Computed values

We ran WC on AuCoP (F-43m) and found that its density of states within about 0.2 eV of the Fermi level is 0.591 states/eV per atom, its mean Fermi velocity is 4.500 10⁵ m/s, its spin polarisation near the Fermi level is -2.48 % and its largest spin moment on one atom is 1.146 μB. We ran GGA-PBEsol on MgRuGa (Pmmm) and found that its formation energy is -0.2 eV/atom. We ran r2SCAN+SOC on HfAu2Cu (P4/mmm) and found that its density of states within about 0.2 eV of the Fermi level is 0.611 states/eV per atom. We ran MS-PBEl on Mg2Ni3As (R-3m) and found that its volume is 14 Å³/atom. When Ba6S5Te (C2/m) is calculated with PET-MAD-S 1.6 (machine-learned potential), the bulk modulus is 42 GPa. We ran GGA-PBEsol on La3BiAs2 (Immm) (remark: without LO-TO splitting) and found that its highest zone-center phonon is 156 cm-1. When LiZrPtGa (F-43m) (+1.5% biaxial strain parallel to (001)) is calculated with SCAN+rVV10, the calculated smallest direct gap is 1.990 eV. We ran r2SCAN+SOC on Y4P3Sb (Cmmm) and found that its formation energy is -1.7 eV/atom. When zinc-blende GaN (F-43m) is calculated with PBEsol+D3(BJ), the volume is 12 Å³/atom. As measured, GaN (P63mc) has a volume of 11.52 Å³/atom (diffraction). When W2Se3Te (P3m1) ((0001) in-plane biaxial strain of +3%, no out-of-plane cell relaxation) is calculated with rVV10, the lowest optical phonon at the zone centre (negative if imaginary) is 17.91 cm⁻¹. We ran SevenNet-0 (machine-learned potential) on Ag2CdVTe4 (I-42m) (-0.5% uniaxial strain along [001]) and found that its lowest optical phonon at the zone centre (negative if imaginary) is 25.52 cm⁻¹. When CoTe5 (P2/m) (at 2 GPa) is calculated with r²SCAN, the volume is 28 Å³/atom. When BaPb2SrO4 (P4/mmm) is calculated with GGA-PBEsol (remark: doubtful: the gap is so narrow that the bands may be inverted), the hole mass (harmonic mean over directions) is 0.108 m_e. We ran WC on Ba2TeCl2 (P-3m1) and found that its bulk modulus is 33 GPa. When RbIn4I5 (I4/m) (+1.5% biaxial strain parallel to (001)) is calculated with r²SCAN, the lowest optical phonon at the zone centre (negative if imaginary) is 13.64 cm⁻¹. When IrPdCuGa (F-43m) is calculated with PET-MAD-S 1.6 (machine-learned potential), the volume is 13 Å³/atom. When TiNbIn2 (P4/mmm) is calculated with DFT-LDA, the density of states within about 0.2 eV of the Fermi level is 0.579 states/eV per atom and the mean Fermi velocity is 4.246 10⁵ m/s. We ran optB86b-vdW on BaCuGaSn2 (I4mm) and found that its density of states within about 0.2 eV of the Fermi level is 0.338 states/eV per atom. When Ta2Zr2CN (P3m1) is calculated with PET-OMAD-S (machine-learned potential), the lowest optical phonon at the zone centre (negative if imaginary) is 52.37 cm⁻¹. When Pd2CuSn (P4/mmm) is calculated with DFT-LDA, the density of states within about 0.2 eV of the Fermi level is 0.359 states/eV per atom and the mean Fermi velocity is 7.286 10⁵ m/s. We ran BLYP on Mn2CrSn (F-43m) and found that its magnetic moment is 2.4 μB/atom. When CsIF2 (P6_3/mmc) is calculated with vdW-DF3-opt1, the calculated smallest direct gap is 2.343 eV. When YFAt2 (Cm) is calculated with rVV10, the volume is 30 Å³/atom. When FePt2Ni (P4/mmm) is calculated with GGA-PBEsol (remark: without LO-TO splitting), the highest zone-center phonon is 235 cm-1.